Calculated properties

At the Tersoff (force field) level, Ge3Si (P-6m2) (+1% uniaxial deformation along [0001]) shows a volume of 22.1 Å³ per atom.
According to PET-OMAD-S (machine-learned potential), GeSi3O8 (P3) has a volume of 16.3 Å³ per atom.
According to SevenNet-0+D3(BJ) (machine-learned potential), InAl3O6 (R3) ((11-20) biaxial strain, ε = +3%) has a volume of 9.9 Å³ per atom.
According to PBE, HfWNbC3 (P-3m1) (pressurized to 15 GPa) has a volume of 10.9 Å³ per atom.
According to PBEsol, rutile GeO2 has a volume of 9.5 Å³ per atom. Experimentally, it has a volume of 9.22 Å³/atom (diffraction).
According to MACE-MPA-0 (machine-learned potential), La2AuCuSe4 (Pma2) ((001) biaxial strain, ε = -1.2%) has a volume of 24.9 Å³ per atom.
At the PBEsol level, anatase TiO2 (I41/amd) ((001) biaxial strain, ε = +2.4%) shows a volume of 11.5 Å³ per atom. As measured, unstrained TiO2 (I41/amd) has a volume of 11.36 Å³/atom (diffraction).
At the r²SCAN level, Sn3GeO8 (I-42m) shows a volume of 10.8 Å³ per atom.
According to PBE, GeSi2 (Cm) (+1.6% uniaxial strain along [010]) has a volume of 23.5 Å³ per atom.
According to PBE+D3(BJ), SiS2 (P21/c) ((100) biaxial strain, ε = +1%) has a volume of 22.7 Å³ per atom. As measured, unstrained SiS2 (I-42d) has a volume of 21.34 Å³/atom (diffraction).
At the PBE level, Ni2B (I4/mcm) ((110) biaxial strain, ε = +2%) shows a volume of 9.0 Å³ per atom. In the lab, unstrained Ni2B (I4/mcm) shows a volume of 8.82 Å³/atom (diffraction).
At the PBE level, In3PAsSb (Cm) ((001) biaxial strain, ε = +1.5%) shows a volume of 31.1 Å³ per atom.
At the PBE+D3(BJ) level, VNb3S4Se4 (P-3m1) ((0001) biaxial strain, ε = -2%) shows a volume of 18.4 Å³ per atom.
At the GFN1-xTB (tight binding) level, AlB7N6P2 (Pm) shows a volume of 12.0 Å³ per atom.
According to LDA+U, 3R-CuAlO2 has a volume of 8.9 Å³ per atom. When it is measured, the volume is 10.04 Å³/atom (diffraction).
At the PET-MAD-S 1.6 (machine-learned potential) level, Ag2O3 (Fdd2) shows a volume of 12.4 Å³ per atom. Experiment gives it a volume of 12.36 Å³/atom (diffraction).
At the PET-OMat-S (machine-learned potential) level, La2RuAlO6 (P4/mmm) (at 6 GPa) shows a volume of 11.5 Å³ per atom.
According to PBEsol, Cu3Au-type Pt3Sn has a volume of 16.1 Å³ per atom. In the lab, it shows a volume of 16.00 Å³/atom (diffraction).
According to SevenNet-l3i5+D3(BJ) (machine-learned potential), Cu2ScAlO4 (P2/m) has a volume of 11.3 Å³ per atom.
According to rev-vdW-DF2, YbGePCl (R3m) has a volume of 23.9 Å³ per atom.
According to revPBE, PtAu (P-6m2) (+2.25% biaxial strain in the (0001) plane) has a volume of 17.6 Å³ per atom.
At the PET-MAD-S 1.6 (machine-learned potential) level, Ti2CN (P4/mmm) (-0.8% uniaxial deformation along [100]) shows a volume of 9.8 Å³ per atom.
At the optB88-vdW level, HfMoN2 (P-6m2) shows a volume of 10.9 Å³ per atom.
According to PBE, Pb2SSe (R-3m) has a volume of 28.5 Å³ per atom.
According to PBE+D3(BJ), SnPt3SSe7 (P3m1) ((0001) biaxial strain, ε = +0.8%) has a volume of 20.9 Å³ per atom.
According to CHGNet 0.3.0 (machine-learned potential), YScGa2O6 (P-3m1) has a volume of 12.1 Å³ per atom.
At the PBEsol level, Y3GaAl2N6 (P3m1) shows a volume of 14.2 Å³ per atom.
At the PBEsol level, Nb3Mo3Al2 (Pmm2) shows a volume of 15.9 Å³ per atom.
At the LDA level, PbLa2SnO6 (R3) shows a volume of 15.5 Å³ per atom.
At the MACE-MPA-0+D3(BJ) (machine-learned potential) level, CdMgSSe (R3m) shows a volume of 25.7 Å³ per atom.
According to PET-OMat-S+D3(BJ) (machine-learned potential), wurtzite InN (P63mc) has a volume of 15.8 Å³ per atom. As measured, it has a volume of 15.39 Å³/atom (diffraction).
At the PBEsol level, Mn3Fe8Co (R32) (-2.25% uniaxial deformation along [1-100]) shows a volume of 9.8 Å³ per atom.